Crystal, Space group, System, experiment, Theory, Computed direct band gap [eV]
Hg2ZnTe3, C2, -1% biaxial strain in the (100) plane, -, revPBE, 0.792
2H-gallium(III) arsenide, -, at 0.5 GPa, GaAs (F-43m) at ambient pressure: band gap = 1.5 eV (0 K), GW (G0W0 from PBE), 0.880
quartz-type BPO4, P3121, +2% biaxial strain in the (0001) plane, -, HSE06@PBE, 9.236
MgZn3O4, P3m1, -, "MgZn3O4 (alloy, P63mc): band gap = 3.83 eV (film, optical absorption)", BLYP, 1.497
rock-salt strontium sulphide, Fm-3m, -, "smallest direct gap = 4.83 eV (NaCl structure, 2 K, at X)", HSE06, 4.019
alpha-quartz SiO2, P3221, -1.2% biaxial strain in the (0001) plane, "unstrained SiO2 (P42/mnm): optical gap = 8.75 eV (single crystal, 290 K, optical absorption threshold)", PBE, 6.117
HfZr3O8, Amm2, -1% biaxial strain in the (001) plane, -, PW91, 4.222
Al5P2As3, R3m, -, -, PBE0, 3.546